DFT results

Crystal	Space group	System	Method	Remark	Result	measured
CsCl-type CoSi	-	-	GGA-PBEsol	without LO-TO splitting	highest optical phonon frequency at Γ 282 cm-1	CoSi (P213): highest zone-centre phonon 420 cm⁻¹ (single crystal, infrared reflectivity)
AgCu₂Ru	No. 216	-	r²SCAN	-	volume per atom 13.9 Å3/atom	-
Ca₂BaF₆	No. 71	-	GGA-PBEsol	-	volume per atom 15.2 Å3/atom	-
ordered TaGe₀.₇₅Sn₀.₂₅	No. 160	-	HSE	-	calculated E_gap 0.00 eV	-
AlAsO₄	No. 82	under biaxial strain of +3% in the (001) plane	HSE	-	calculated lowest direct band-gap energy E_dir 6.409 eV; ΔE vs. the undeformed cell 2.804 meV/atom; ⟨σ∥⟩ (tension positive) 1.111 GPa	-
Ag₂Y₂Se₃S	No. 8	under 2 GPa pressure	r²SCAN	without LO-TO splitting	highest optical phonon frequency at Γ 289 cm-1	-
Pb₂RbCsCl₆	No. 31	-	PET-OMat-S+D3(BJ) (machine-learned potential)	-	isotropic shear modulus μ (Hill approximation) 8.06 GPa; E_VRH 20.97 GPa; Poisson's ratio (Voigt–Reuss–Hill average) 0.302; polycrystalline longitudinal sound velocity 2.547 km s⁻¹; transverse elastic wave velocity in the polycrystal 1.357 km s⁻¹; elastic-constant Debye temperature TD 142.0 K	-
SnSb₂O₆	No. 15	-	HISS+SOC	-	calculated E_gap 1.24 eV	-
ZnCd₅S₄Se₂	No. 25	-	r²SCAN	without LO-TO splitting	highest optical phonon frequency at Γ 294 cm-1	-
Sr2TeI2	P-3m1	+2% biaxial strain in the (0001) plane, other dimensions held	LDA	-	lowest zone-centre optic mode frequency (negative when imaginary) 44.61 cm-1	-
CrVB₂	No. 38	under 10 GPa pressure	HSE	without LO-TO splitting	highest optical phonon frequency at Γ 836 cm-1	-
TaYC₂	No. 166	-	GGA-PBEsol	-	elastic modulus C13 128.6 GPa; elastic modulus C33 433.0 GPa; elastic modulus C44 172.0 GPa; direction-averaged Drude plasma frequency 3.271 eV; unscreened plasma energy in the basal plane 3.197 eV; Drude ħω_p (c-axis component) 3.414 eV	-